DFT results

crystal  space group  case  measured  theory  remark  result
B2 ScRu  Pm$\bar{3}$m  substitutional Zr impurity at the Sc site (Zr$_{\mathrm{Sc}}$), 6.25% Zr  -  PBEsol  -  density of states within about 0.4 eV of the Fermi level 0.813 states/eV per atom
InGaSTe  Pmn2$_1$  -  -  PET-OMAD-S (machine-learned potential)  without LO-TO splitting  top optical phonon 290 cm-1
BiSb$_3$Te$_6$  Pm  -  BiSb3Te6 (alloy, R-3m): band gap = 0.17 eV (FTIR absorption edge)  PBE+D3(BJ)  doubtful: the gap is so narrow that the bands may be crossed or inverted  calculated smallest direct gap 0.055 eV
Ga$_2$HfMoO$_8$  Cm  -  -  r2SCAN  -  energy of formation -2.48 eV/atom
SnHfGeSiO8  P2  -  -  r2SCAN  doubtful: it includes the strain energy of another functional's geometry  energy of formation -2.51 eV/atom
Fe (111) surface  Fm$\bar{3}$m  15.7 Å film  -  r2SCAN  doubtful  density of states within about 0.2 eV of the Fermi level 1.794 states/eV per atom
SnReS$_3$Se  P3m1  substitutional Al impurity at the Sn site (Al$_{\mathrm{Sn}}$), 1 in 4  -  vdW-DF-cx  doubtful: it includes the strain energy of another functional's geometry  substitution energy -2.04 eV
hexagonal Gd$_2$O$_3$ (0001) surface  -  17.5 Å film  -  PBE  -  net moment 2.80 μB/atom
MgCdI$_4$  -  atomically thin sheet  -  PET-OMAD-S (machine-learned potential)  doubtful: the cell and its end members may not have kept one structure  energy of mixing from CdI2 and MgI2 as such sheets 1.141 meV/atom
wurtzite SiGe (10$\bar{1}$0) surface  -  6.8 Å film, hydrogen-capped  -  r2SCAN  -  ionization energy 4.67 eV
Cd$_3$Hg$_3$Se$_5$Te  P3m1  substitutional In impurity at the Hg site (In$_{\mathrm{Hg}}$) (site 1 of 3), 16.7% In  -  r2SCAN  -  lattice constant a 4.414 Å; lattice constant c 21.79 Å; mean distance from the doped site to its 4 nearest neighbours 2.842 Å; change in volume per atom 1.123 %
InGaZnO$_4$ (11$\bar{2}$0) surface  R3m  8.2 Å film  bulk InGaZnO4 (R-3m): band gap = 3.5 eV (single crystal)  HSE06  -  calculated band gap 3.14 eV